Calculated properties

According to HISS, Ca4Zn2Ni3Ru [#8] has a mean atomic volume of 19.4 Å^3/atom. According to GFN1-xTB (tight binding), InAl2PAs2 [#119] (at p = 3 GPa) has a mean atomic volume of 22.3 Å^3/atom. At the r2SCAN+rVV10 level, WNi3Zn2 [P4/mmm] shows a mean atomic volume of 11.9 Å^3/atom. According to EAM (force field), 4H hexagonal Ag has a mean atomic volume of 17.1 Å^3/atom. In experiments on it, the volume is 18.04 Å³/atom (diffraction). According to OFR2, LiIn3P2Se2 [#115] has a mean atomic volume of 25.5 Å^3/atom. At the BEEF-vdW level, BaCaIrAgN [#74] (+1% isotropic strain within the (001) plane) shows a mean atomic volume of 23.6 Å^3/atom. According to LDA, Ba3La [#221] has a mean atomic volume of 44.5 Å^3/atom. At the r2SCAN+rVV10 level, SrPbS2O8 [#164] shows a mean atomic volume of 15.8 Å^3/atom. At the r2SCAN level, ZrIr2Zn [#225] shows a mean atomic volume of 15.6 Å^3/atom. According to optB88-vdW, InAlPBi [#26] has a mean atomic volume of 29.1 Å^3/atom. According to HSE06, KCdP [P-6m2] has a mean atomic volume of 28.7 Å^3/atom. At the PET-OMat-S (machine-learned potential) level, Al3PSb2 [#119] (at p = 3 GPa) shows a mean atomic volume of 25.5 Å^3/atom. At the PBEsol level, ordered Zr2Si0.75Ge0.25 [#89] shows a mean atomic volume of 19.0 Å^3/atom. At the PBEsol level, γ-CuI (at p = 2 GPa) shows a mean atomic volume of 25.1 Å^3/atom. Experimentally, CuI (F-43m) at ambient pressure has a volume of 29.08 Å³/atom (diffraction). According to HSE06, B4NAs3 [#38] has a mean atomic volume of 11.6 Å^3/atom. At the PET-OMat-S+D3(BJ) (machine-learned potential) level, KMgCuS2 [#13] (at p = 3 GPa) shows a mean atomic volume of 20.2 Å^3/atom. At the PBEsol level, La4Co3IrGe4 [#121] shows a mean atomic volume of 20.2 Å^3/atom. According to PET-OMAD-S+D3(BJ) (machine-learned potential), InAl4P3As2 [R3m] (at 1.5 GPa) has a mean atomic volume of 21.4 Å^3/atom. At the PBEsol level, MgGeN2 [#166] (+1.5% isotropic strain within the (10-10) plane) shows a mean atomic volume of 9.7 Å^3/atom. According to r2SCAN+D3(BJ), Mg2CdO3 [#71] has a mean atomic volume of 10.6 Å^3/atom. According to HSE12s, ScPt2Zn [#139] has a mean atomic volume of 15.7 Å^3/atom. According to LDA, WRu [#129] has a mean atomic volume of 14.4 Å^3/atom. According to PET-MAD-S 1.6 (machine-learned potential), BaMgGaSn2 [#119] has a mean atomic volume of 28.6 Å^3/atom. According to HSE06, Ag3AuSe2 [#155] (-2% strain applied along the [11-20] axis) has a mean atomic volume of 22.5 Å^3/atom. When unstrained Ag3AuSe2 (I4132) is measured, the volume is 20.62 Å³/atom (diffraction). According to r2SCAN+rVV10, CoPd2Al3 [#123] has a mean atomic volume of 13.2 Å^3/atom. At the mBEEF level, Be2CdZn2S5 [R3m] (at 8 GPa) shows a mean atomic volume of 17.0 Å^3/atom. At the WC level, Ba2Ca2P2O [I4/mmm] shows a mean atomic volume of 25.1 Å^3/atom. According to r2SCAN+D3(BJ)-ATM, CaO (+1.6% isotropic strain within the (111) plane) has a mean atomic volume of 13.9 Å^3/atom. Experimentally, unstrained CaO (Fm-3m) has a volume of 13.92 Å³/atom (300 K, diffraction). According to PET-MAD-S 1.6 (machine-learned potential), AlIn3P3Sb [Pm] has a mean atomic volume of 26.3 Å^3/atom. According to PET-MAD-S 1.6 (machine-learned potential), Pb3SeTe2 [#164] has a mean atomic volume of 33.3 Å^3/atom. According to PBEsol, Bi2MoO6 [#121] has a mean atomic volume of 15.5 Å^3/atom. In experiments on Bi2MoO6 (Pca21), the volume is 13.59 Å³/atom (diffraction). According to PBEsol, ordered CsBaAs0.5Sb0.5 [#99] (at p = 2 GPa) has a mean atomic volume of 41.5 Å^3/atom.